First-principles data

Compound & Space group & System & Functional & Computed Eg [eV] & experimental value \\
\hline
Hf4ZrS2Se8 & P-3m1 & - & HSE06@PBE & 1.0 & - \\
Ag₃Sb & #59 & - & SCAN & 0.0 & Ag3Sb (phase not stated): band gap = 0 eV (metallic, no gap) \\
LiH₂N & #82 & - & HSE06@PBE & 5.0 & - \\
LaPd₂Ge₂ & #139 & in the LaNi₂Ge₂ lattice & PBE & 0.0 & unstrained LaPd2Ge2 (I4/mmm): band gap = 0 eV (a metal, no gap) \\
CdHgS₂ & #156 & -1% uniaxial strain parallel to [0001] & r²SCAN & 0.5 & - \\
TiSi3O8 & Cmmm & -2.4% biaxial strain in the (100) plane & SCAN & 2.5 & - \\
HfZr₂TiO₈ & #82 & - & HSE06 & 5.0 & - \\
ZnCdC₂O₆ & #148 & - & r2SCAN+D3(BJ)-ATM & 4.0 & - \\
RuPdSi2 & Pmn21 & - & r²SCAN & 0.0 & - \\
In2AlN3 & P-3m1 & -2.4% uniaxial strain along [11-20] & PBE & 0.8 & - \\
w-BN & - & - & PBEsol & 4.9 & BN (hexagonal, P63/mmc): band gap = 6.4 eV (approximate) \\
Al₂AsSb & #115 & under biaxial strain of -2% in the (001) plane & GW (G0W0@PBE) & 1.2 & - \\
Sr₂HfSnO₆ & #83 & at 4 GPa & HSE06@PBE & 5.6 & - \\
ScGaN₂ & #156 & in the ScAlN₂ lattice & AM05 & 2.4 & - \\
HfSi3O8 & C2/m & - & r²SCAN & 4.1 & - \\
Ta₃W₄Ag & #6 & +1% uniaxial strain parallel to [010] & PW91 & 0.0 & - \\